First-principles data

Calculations on EuBi3 in No. 123 ((001) plane strained biaxially by -0.75%) with PET-OMat-S (machine-learned potential) yield a volume per atom of 32 Å3/atom. Calculations on α-GaPO4 in No. 152 ((0001) plane strained biaxially by +3.6%) with PET-OMat-S+D3(BJ) (machine-learned potential) yield a volume per atom of 14 Å3/atom. Measurements on unstrained GaPO4 (P3121) find a volume of 12.74 Å³/atom (293 K, diffraction). Calculations on WSbO5 in Pnma with DFT-PBEsol yield a volume per atom of 17 Å3/atom. With PBE+D3(BJ), we obtain for MoReS4 in No. 187 a volume per atom of 17 Å3/atom.